{"formula": "MgInAlO4", "sg": "R3m", "case": "at 3 GPa", "xc": "PBE", "atomic volume [A^3/atom]": 11}
{"formula": "CaAu2Si2", "sg": "I4/mmm", "case": "at 6 GPa", "xc": "PBE", "atomic volume [A^3/atom]": 18, "experiment": "CaAu2Si2 (I4/mmm) at ambient pressure: volume = 18.70 Å³/atom (diffraction)"}
{"formula": "MgCd3O4", "sg": "P3m1", "xc": "PET-OMat-S (machine-learned potential)", "atomic volume [A^3/atom]": 16}
{"formula": "TiTaMo2", "sg": "Fm-3m", "xc": "MACE-MPA-0 (machine-learned potential)", "atomic volume [A^3/atom]": 17}
{"formula": "CoNi2B3", "sg": "Amm2", "xc": "r2SCAN", "atomic volume [A^3/atom]": 8}
{"formula": "HgAl2SiO6", "sg": "P-3m1", "xc": "MACE-MPA-0+D3(BJ) (machine-learned potential)", "atomic volume [A^3/atom]": 11}
{"formula": "CuZn2O3", "sg": "C2", "xc": "SevenNet-l3i5 (machine-learned potential)", "atomic volume [A^3/atom]": 12}
{"formula": "Li4CS6O", "sg": "P31m", "xc": "PBE", "atomic volume [A^3/atom]": 16}
{"formula": "MgZnO2", "sg": "P3m1", "case": "+1.5% uniaxial strain along [0001]", "xc": "PET-MAD-S 1.6 (machine-learned potential)", "atomic volume [A^3/atom]": 12}
{"formula": "Mg5Zn3S8", "sg": "R3m", "case": "at 10 GPa", "xc": "MACE-MPA-0 (machine-learned potential)", "atomic volume [A^3/atom]": 16}
{"formula": "Ge6O", "sg": "P-31m", "xc": "PBEsol", "atomic volume [A^3/atom]": 17}
{"formula": "RuIrSi4", "sg": "P4/mmm", "xc": "r2SCAN", "atomic volume [A^3/atom]": 15}
{"formula": "ZrTa3Nb4N8", "sg": "P3m1", "case": "-1% biaxial strain in the (0001) plane", "xc": "r2SCAN", "atomic volume [A^3/atom]": 11}
{"formula": "BaSrHf2O6", "sg": "Fm-3m", "case": "-3.6% biaxial strain in the (001) plane", "xc": "MACE-MPA-0+D3(BJ) (machine-learned potential)", "atomic volume [A^3/atom]": 14}
{"formula": "LaCu2", "sg": "P6/mmm", "xc": "PBEsol", "atomic volume [A^3/atom]": 20, "experiment": "volume = 20.76 Å³/atom (diffraction)"}
{"formula": "InBa2NbO6", "sg": "P4/mmm", "xc": "SevenNet-0 (machine-learned potential)", "atomic volume [A^3/atom]": 15}